Computed values

ScGa2CrSe6 (Cm) by r²SCAN+rVV10 -> magnetization M 0.0 μB/atom
Mg₃NbO₅ (P1, triclinic), spin-paired calculation by DFT (r2SCAN) -> density 4.37 g/cm^3, E_coh 5.75 eV/atom
PbGe₃TeSe₃ (Pm3̄m, cubic), start: HSE06 by G₀W₀@HSE06 with spin-orbit coupling -> energy margin of the topological classification (G0W0) 0.07 eV, E_inv (G0W0, negative for inverted bands) -0.55 eV, lasting inversion energy from one-shot GW -0.07 eV
Cr2Ga3Si (P4mm) by DFT (r2SCAN) -> volume per atom 15 Å3/atom
K₂La₄Al₃Ta₂WO₁₈ (P3̄, trigonal) by hybrid DFT (HSE06) -> magnetization M 0.0 μB/atom
Ca3Nb4O12F2 (R-3m) by DFT (r2SCAN) -> volume per atom 14 Å3/atom; vs observed: Ca3Nb4O12F2 (P4332): volume = 13.59 Å³/atom (diffraction)
Sn₃Ge₅ (Pmn2₁, orthorhombic) by DFT (r2SCAN) -> magnetization M 0.0 μB/atom
BaHg₃Sc₂Os₂O₁₂ (Pn3̄, cubic) by r²SCAN+rVV10 -> elastic shear modulus 71 GPa, Young's modulus E 188 GPa
InGe₂ (I4₁/amd, tetragonal) by DFT (r2SCAN) -> magnetization M 0.0 μB/atom
SrIn₂ZrN₄ (I4̄2m, tetragonal) by DFT (r2SCAN) -> volume per atom 17 Å3/atom
Zn3GaN3 (P-6m2) by DFT (r2SCAN) -> volume per atom 12 Å3/atom
sillimanite (Al2SiO5) (Pnma) by SCAN -> volume per atom 10 Å3/atom; vs observed: volume = 10.35 Å³/atom (diffraction)
CrTiF7 (C2221) by r²SCAN+U+rVV10 -> formation energy per atom -3.3 eV/atom
BaSrZrO₄ (P4̄2₁m, tetragonal) by DFT (r2SCAN) -> volume per atom 16 Å3/atom
CdGaTeI3 (Cm) by r²SCAN+rVV10 -> volume per atom 37 Å3/atom
Fe₂Pd₃CuAl₆ (P3̄m1, trigonal), (011̄3) surface plane by DFT-PBEsol -> specific surface energy 1.8 J/m^2
GeWO₄ (Pnna, orthorhombic) by hybrid DFT (HSE06) -> calculated band-gap energy 2.2 eV
CoPSe (Pmn2₁, orthorhombic) by the RPA on formation and cohesion (on r²SCAN's orbitals) -> RPA atomization energy per atom 3.79 eV/atom
Cu₃Ga₅P₂Se₆ (I4̄3m, cubic), (321) surface plane by r²SCAN+rVV10 (remark: may be polar) -> specific surface energy 0.9 J/m^2
body-centered tetragonal NbO₂ (I4₁/a, tetragonal) by hybrid DFT (HSE06) -> magnetization M 0.0 μB/atom
Tl₅Si₂ (I4/mmm, tetragonal) by DFT (r2SCAN) -> density 9.05 g/cm^3, energy above the convex hull of competing phases 261 meV atom⁻¹, E_coh 2.56 eV/atom, density of states at the Fermi energy 0.49 per eV per atom
MgZrN2 (R-3m) by DFT (r2SCAN) -> formation energy per atom -1.6 eV/atom
MnFe3In4O12 (Pmmn) by r²SCAN+U -> elastic shear modulus 74 GPa, Young's modulus E 197 GPa
InW₂N₅ (P2/m, monoclinic) by DFT (r2SCAN) -> calculated min. direct gap 1.37 eV
rhombohedral perovskite LaCrO₃ by the RPA on the spins' coupling (on r²SCAN+U's orbitals) -> RPA energy gain of ferromagnetic over antiparallel alignment -69 meV per magnetic atom, single-anion-mediated magnetic coupling from the RPA -11.6 meV
TlFeTe2 (C2/m) by r²SCAN+rVV10 -> bulk modulus B 22 GPa
YPtCrO5 (Pna21) by r²SCAN+U -> formation energy per atom -2.3 eV/atom
HfMnSi (P6̄2m, hexagonal), (202̄1) surface plane by DFT (r2SCAN) -> specific surface energy 2.1 J/m^2
BiAuSc₂O₆ (P1, triclinic) by r²SCAN+rVV10 -> volume per atom 13 Å3/atom
Nb₃O₅ (Cm, monoclinic), spin-paired calculation by DFT (r2SCAN) -> formation energy per atom -2.6 eV/atom
PaNiSn (F4̄3m, cubic), (110) surface plane by DFT (r2SCAN) -> specific surface energy 1.5 J/m^2
BaV₂O₂F₈ (P622, hexagonal), start: r²SCAN by GW (G₀W₀@r²SCAN) -> calculated band-gap energy 8.0 eV